Computed values

We ran r²SCAN+D3(BJ) on NbNO2F6 (space group C2/m) (at 1 GPa) (remark: doubtful) and found that its volume per atom is 12.6 A^3/atom. We ran r²SCAN+rVV10 on ZrNbRu2Co2 (space group Imm2) and found that its volume per atom is 14.3 A^3/atom. When AuGaS2 (space group I-42d) is calculated with SCAN, the volume per atom is 21.1 A^3/atom. We ran r2SCAN meta-GGA on HgSnBi2 (space group Fm-3m) (at 3 GPa) and found that its volume per atom is 27.3 A^3/atom. We ran PBEsol+D3 on CO2 phase III (+1.5% (010) biaxial strain) (remark: doubtful: the cell isn't fully relaxed) and found that its volume per atom is 13.4 A^3/atom. In the lab, unstrained CO2 (Pa-3) shows a volume of 14.82 Å³/atom (150 K, diffraction). When Co2NiAg (space group P21/m) is calculated with DFT (PBEsol), the volume per atom is 12.1 A^3/atom. We ran HSE06 hybrid DFT on FeIrPtGa (space group F-43m) and found that its volume per atom is 14.1 A^3/atom. We ran HSE06 hybrid DFT on Ti6CoPt (space group I4/mmm) (+1% biaxial strain in the (001) plane) and found that its volume per atom is 15.6 A^3/atom. When Ta2RuPt (space group Cmmm) (uniaxial strain ∥ [001]: -1.6%) is calculated with r2SCAN meta-GGA, the volume per atom is 16.0 A^3/atom. When ordered Sn1.75Si0.25C (space group P3m1) is calculated with SCAN, the volume per atom is 21.6 A^3/atom. When ordered Sn0.5Si1.5GeC (space group Cm) (at 6 GPa) is calculated with DFT (PBEsol), the volume per atom is 15.1 A^3/atom. When CuInSn (space group Fmm2) is calculated with PET-OMAD-S (machine-learned potential), the volume per atom is 21.0 A^3/atom. When BeHgC2N4 (space group C222) is calculated with mBEEF, the volume per atom is 13.2 A^3/atom. We ran rev-vdW-DF2 on W2MoS4Te2 (space group P3m1) and found that its volume per atom is 20.8 A^3/atom. We ran DFT (PBEsol) on SnGe2SeTe2 (space group Cm) (uniaxial strain ∥ [010]: +1.5%) and found that its volume per atom is 26.6 A^3/atom. When Ru3IrNiAl5 (space group P4mm) is calculated with r²SCAN+rVV10, the volume per atom is 12.9 A^3/atom. We ran SOGGA on MgBi2O6 (space group Cmmm) and found that its volume per atom is 12.9 A^3/atom. When FeNi7B4 (space group Cmm2) is calculated with r2SCAN meta-GGA, the volume per atom is 8.6 A^3/atom. When ordered MgHfSb0.5As0.5 (space group Cmcm) (+0.5% (001) biaxial strain) is calculated with PET-OMat-S (machine-learned potential), the volume per atom is 22.0 A^3/atom. When L10 AuCu (-1.5% (100) biaxial strain) is calculated with r²SCAN+SOC, the volume per atom is 14.3 A^3/atom. Experimentally, unstrained AuCu (P4/mmm) has a volume of 14.39 Å³/atom (diffraction). We ran HSE06 hybrid DFT on BaRu2BiP (space group I4mm) and found that its volume per atom is 22.9 A^3/atom. We ran DFT-LDA on Cs2AgGeBr5Cl (space group I4mm) and found that its volume per atom is 29.4 A^3/atom. When W3Ru3AgAl (space group Pmm2) is calculated with PET-MAD-S 1.6 (machine-learned potential), the volume per atom is 15.0 A^3/atom. When HgB2GeO6 (space group R-3) (-1.5% (11-20) biaxial strain) is calculated with DFT (PBEsol), the volume per atom is 9.9 A^3/atom. When C20H10N4S2 (space group P-1) is calculated with PET-OMat-S+D3(BJ) (machine-learned potential), the volume per atom is 10.9 A^3/atom. When WPd6Ga (space group P4/mmm) (+1% (100) biaxial strain) is calculated with DFT (PBEsol), the volume per atom is 14.6 A^3/atom. We ran MACE-MPA-0 (machine-learned potential) on TiWCo5RuAl4 (space group Pmmm) and found that its volume per atom is 12.6 A^3/atom. We ran SevenNet-l3i5 (machine-learned potential) on SbGaN2 (space group P-3m1) and found that its volume per atom is 13.2 A^3/atom. When LiY2RuO6 (space group C2/m) is calculated with DFT (PBEsol), the volume per atom is 11.2 A^3/atom. We ran SevenNet-l3i5 (machine-learned potential) on Sr2WTiO6 (space group C2/m) (uniaxial strain ∥ [100]: -1.6%) and found that its volume per atom is 12.9 A^3/atom. We ran HSE06 hybrid DFT on TiNbRh6Pb4 (space group Cmmm) and found that its volume per atom is 17.3 A^3/atom. We ran r2SCAN meta-GGA on Nb2Ni (space group Fmmm) (Fmmm-ordered) and found that its volume per atom is 15.4 A^3/atom.